{"formula": "cubic BaSrSi(110)", "sg": "No. 216", "case": "13.6 Å slab", "xc": "MS-B86bl", "ionization energy [eV]": 2.43}
{"formula": "Mg3VRh4", "sg": "P4/mmm", "xc": "PBEsol+DMFT", "largest lasting moment of a d shell in the paramagnet [μB]": 0.532, "largest instantaneous moment of a d shell [μB]": 1.921, "mass enhancement of the quasiparticles": 1.313}
{"formula": "tetragonal Li₂CaHfF₈", "sg": "No. 82", "case": "point defect Va_F× (next to 1 Li), supercell size: 24 atoms", "xc": "MS1", "calculated widest gap near the Fermi level [eV]": 5.467, "calculated gap between filled and empty levels [eV]": 1.305}
{"formula": "orthorhombic AgCNS", "case": "point defect Sn_Ag, site fraction 1/8", "xc": "GAM", "net spin moment of the cell [μB]": 0.999, "largest spin moment on one atom [μB]": 0.266}
{"formula": "tetragonal KCdAs(100)", "sg": "No. 129", "case": "4.5 Å slab", "xc": "TASK", "calculated band gap [eV]": 1.46}
{"formula": "rhombohedral MgPb₂Sn₂S₅(112̄0)", "sg": "No. 160", "case": "4.0 Å slab", "xc": "HSE06 hybrid DFT", "electron affinity [eV]": 2.79}
{"formula": "monoclinic WCu₄", "sg": "No. 6", "case": "point defect Va_Cu× (next to 8 Cu and 2 W), 30-site supercell, μ_Cu at the Cu-rich limit", "xc": "r2SCAN meta-GGA", "formation energy [eV]": 0.50}
{"formula": "monoclinic InAl₅N₃As₃", "sg": "No. 8", "case": "point defect Ge_As (site 2 of 3), site fraction 1/9", "xc": "DFT (PBEsol)", "substitution energy [eV]": 1.32}
{"formula": "monoclinic Nb₄SnAuC₂", "sg": "No. 12", "xc": "r2SCAN+D3(BJ)+SOC", "density of states within about 0.4 eV of the Fermi level [states/eV per atom]": 0.382}
{"formula": "chalcopyrite CuAlTe₂", "case": "point defect Ga_Cu, site fraction 1/10", "xc": "PBEsol+D3", "remark": "doubtful: it includes the strain energy of another functional's geometry", "substitution energy [eV]": 0.99}
{"formula": "MnNi2Ga3", "sg": "P4/mmm", "xc": "r2SCAN meta-GGA", "lattice constant a [Å]": 2.819, "lattice constant c [Å]": 9.541, "density [g/cm³]": 8.356, "mean distance to the nearest neighbour [Å]": 2.520, "shortest distance between two atoms [Å]": 2.478}
{"formula": "Hf4NbMoC4N2", "sg": "C2", "xc": "mBEEF", "remark": "doubtful: it includes the strain energy of another functional's geometry", "energy of mixing from Hf4NbMoN6 and Hf4NbMoC6 in the Amm2 structure [meV/atom]": 0.036}
{"formula": "Cu2MoSe4", "sg": "P-42m", "case": "sheet, 2 layers", "xc": "r2SCAN+rVV10", "cleavage energy [J/m2]": 0.31}
{"formula": "monoclinic ordered Hf₀.₇₅Zr₀.₂₅O₂", "sg": "No. 12", "xc": "r2SCAN+rVV10", "calculated widest gap near the Fermi level [eV]": 4.351, "calculated gap between filled and empty levels [eV]": 4.351}
{"formula": "FePt2Ni", "sg": "I-4m2", "xc": "AM05", "density of states within about 0.2 eV of the Fermi level [states/eV per atom]": 1.033, "mean Fermi velocity [10⁵ m/s]": 2.470, "spin polarisation near the Fermi level [%]": -48.96, "largest spin moment on one atom [μB]": 2.992}
{"formula": "cubic AgAuPdSn(110)", "sg": "No. 216", "case": "18.4 Å slab", "xc": "DFT (PBEsol)", "density of states within about 0.2 eV of the Fermi level [states/eV per atom]": 0.361}
{"formula": "Hg2Zn3SeS3Te", "sg": "Pm", "xc": "PET-OMAD-S (machine-learned potential)", "bulk modulus [GPa]": 58}
{"formula": "Mn3FeAu8Zn4", "sg": "Pm-3m", "xc": "DFT (PBEsol)", "energy of mixing from MnAu2Zn and FeAu2Zn in the Fm-3m structure [meV/atom]": -2.748}
{"formula": "ilmenite-type CuVO₃", "sg": "No. 148", "xc": "TASK", "mean electron effective mass [m_e]": 1.64}
{"formula": "ilmenite CdSnO₃", "sg": "No. 148", "case": "point defect Ir_Cd, site fraction 1/8", "xc": "AM05", "remark": "doubtful: it includes the strain energy of another functional's geometry", "substitution energy [eV]": 3.71}
{"formula": "tetragonal Mg₄IrZn", "sg": "No. 87", "xc": "r2SCAN meta-GGA", "density of states within about 0.4 eV of the Fermi level [states/eV per atom]": 0.404}
{"formula": "ferroelectric LiNbO₃", "sg": "No. 161", "case": "point defect Rh_Li, site fraction 1/14", "xc": "HSE06 hybrid DFT", "calculated widest gap near the Fermi level [eV]": 2.399, "calculated gap between filled and empty levels [eV]": 2.399, "net spin moment of the cell [μB]": 2, "largest spin moment on one atom [μB]": 1.605, "observed": "undoped LiNbO3 (ferroelectric, congruent, R3c): optical gap 3.94 eV (UV-VIS absorption)"}
{"formula": "tetragonal TaCu₂Al", "sg": "No. 99", "case": "point defect Ga_Al, site fraction 1/8", "xc": "r2SCAN+D3(BJ)", "density of states within about 0.4 eV of the Fermi level [states/eV per atom]": 0.355}
{"formula": "triclinic NbWS₃Se", "sg": "No. 1", "xc": "rev-vdW-DF2", "volume [Å³/atom]": 19.1}